Compound & Space group & Case & Method & Remark & Result & measured \\
\hline
InAlPSb & Pmm2 & - & DFT (r2SCAN) & - & formation energy from the elements -0.4 eV atom⁻¹ & - \\
Sn$_2$PbSi & P$\bar{6}$m2 & - & DFT (PBEsol) & - & V/N 32 Å³ per atom & - \\
Ti$_2$CoGe & F$\bar{4}$3m & - & DFT (PBEsol) & - & V/N 14 Å³ per atom & - \\
GdBr2I & Cmcm & - & DFT (r2SCAN) & - & net magnetization 1.8 Bohr magnetons per atom & - \\
Sr$_2$IrPtIn$_4$ & Amm2 & - & DFT (PBEsol) & without LO-TO splitting & top zone-centre optical mode 158 cm^-1 & - \\
Rh$_2$NiAl$_3$ & P4/mmm & - & DFT (r2SCAN) & - & bulk resistivity at room temperature 10 μΩ cm & - \\
BaLaN & P4/nmm & - & hybrid DFT (HSE06) & doubtful: the cell is unstable against strain in DFT & elastic stiffness c11 42.08 GPa; elastic stiffness c12 61.94 GPa; elastic stiffness c13 8.52 GPa; elastic stiffness c33 18.05 GPa; elastic stiffness c44 13.60 GPa & - \\
ordered Li$_3$As$_{0.5}$Sb$_{0.5}$ & P$\bar{6}$m2 & - & PET-OMat-S (machine-learned potential) & - & elastic stiffness c44 18.04 GPa; Hill-averaged Poisson ratio 0.169; polycrystalline longitudinal elastic wave velocity v$_l$ 4.885 km s⁻¹; polycrystalline shear wave velocity 3.084 km s⁻¹; elastic-constant Debye temperature T$_D$ 385.8 K & - \\
Ru2NiAl3 & P-3m1 & +3% biaxial strain in the (0001) plane & DFT (r2SCAN) & - & DOS near E$_F$ (about ±0.2 eV) 0.228 states/eV per atom; E$_{strain}$ 29.57 meV/atom; average in-plane stress (tensile positive) 11.83 GPa & - \\
Mg3Zn2S3Se2 & R3m & - & PET-OMat-S (machine-learned potential) & - & V/N 23 Å³ per atom & - \\
K2SF4Cl2 & I4/m & - & mBEEF & - & direction-averaged hole mass m$_h$ (harmonic mean) 1.428 m_e & - \\
BaCuSn & P$\bar{6}$m2 & with the lattice vectors of BaAuSn & DFT (PBEsol) & doubtful: it relaxed to a cell whose proportions differ from the given one's by over 8% & DOS near E$_F$ (about ±0.2 eV) 0.561 states/eV per atom; average Fermi velocity 4.254 10⁵ m/s; free-carrier plasma energy averaged over all directions 3.248 eV; bare in-plane plasma frequency ω$_p$,ab 2.772 eV; c-axis Drude plasma frequency 4.036 eV; bulk resistivity × MFP, directional mean 24.80 10⁻¹⁶ Ω m² & - \\
ordered Ba$_{0.25}$Ca$_{0.75}$Te & P4/mmm & - & CAM-B3LYP+SOC & without LO-TO splitting & top zone-centre optical mode 196 cm^-1 & - \\
WNi$_2$Pt$_2$ & C2/m & - & DFT (LDA) & - & DOS near E$_F$ (about ±0.4 eV) 0.828 states/eV per atom; energy relative to the composition-weighted average of WNi$_4$ and WPt$_4$ in their I4/m forms -34.80 meV/atom & - \\
Co$_5$Al$_4$Si & P4/mmm & - & DFT (PBEsol) & - & net magnetization 0.1 Bohr magnetons per atom & - \\
Li$_4$Sr$_3$Ge$_2$N$_6$ & C2/m & - & BEEF-vdW & - & V/N 13 Å³ per atom & volume 12.94 Å³/atom (diffraction) \\
RbMgSb & P4/nmm & - & HSE12 & - & computed minimum direct band gap 1.887 eV & - \\
HfTiSe$_2$Te$_2$ & P3m1 & +1% biaxial strain parallel to (0001) & rVV10 & - & DOS near E$_F$ (about ±0.2 eV) 0.358 states/eV per atom; E$_{strain}$ 1.401 meV/atom; average in-plane stress (tensile positive) 0.874 GPa & - \\
TaNbAsP & Pc & +0.5% biaxial strain parallel to (010) & SevenNet-l3i5 (machine-learned potential) & without LO-TO splitting & top zone-centre optical mode 349 cm^-1 & - \\
O & C2/m & - & HSE06+D3(BJ) & - & frequency of the lowest Γ-point optical mode (negative values denote imaginary frequencies) 21.61 cm^-1 & - \\
TiPtS$_2$Se$_2$ & P3m1 & - & MS2 & doubtful: it includes the strain energy of another functional's geometry & formation energy from the elements -0.8 eV atom⁻¹ & - \\
KRb3Sr4Bi4 & I4mm & +3.6% biaxial strain in the (001) plane & hybrid DFT (HSE06) & - & computed band gap E$_g$ 1.0 eV & - \\
MgCdZnSe$_3$ & P3m1 & - & hybrid DFT (HSE06) & - & theoretical density 4.649 g/cc; mean nearest-neighbour (NN) spacing 2.535 Å; cell parameter a 4.193 Å; lattice constant c 10.30 Å; average distance from the Cd site to its 4 nearest neighbors 2.626 Å & - \\
MgCd$_2$Sn & P4/mmm & - & DFT (PBEsol) & - & formation energy from the elements -0.1 eV atom⁻¹ & - \\
Li$_3$Ru & P6$_3$/mmc & - & hybrid DFT (HSE06) & - & net magnetization 0.3 Bohr magnetons per atom & - \\
TaTi$_3$Si$_2$Ge$_2$ & Pm & - & SevenNet-0 (machine-learned potential) & - & V/N 16 Å³ per atom & - \\
B2 TiCo & - & +1% biaxial strain parallel to (110) & PET-OMat-S (machine-learned potential) & - & E$_{strain}$ 1.995 meV/atom; average in-plane stress (tensile positive) 2.379 GPa & - \\
RbCu$_3$OSe & P3m1 & - & hybrid DFT (HSE06) & - & V/N 25 Å³ per atom & - \\
ordered Mg$_{0.5}$Hg$_{0.5}$S & C2/m & - & G0W0+BSE & - & electron–hole binding energy of the lowest direct excitonic state 0.268 eV; photon energy of the first optically allowed exciton resonance 3.153 eV; n at 589 nm including e–h interaction 2.676 & - \\
K$_6$Hg$_3$O & C2/m & P = 2 GPa & LDA (VWN) & - & computed band gap E$_g$ 0.0 eV & - \\
Ta$_2$GaC & R3m & - & rev-vdW-DF2 & - & V/N 14 Å³ per atom & - \\
Ni$_8$LiCu$_3$ & P$\bar{3}$m1 & - & DFT (r2SCAN) & - & net magnetization 0.4 Bohr magnetons per atom & - \\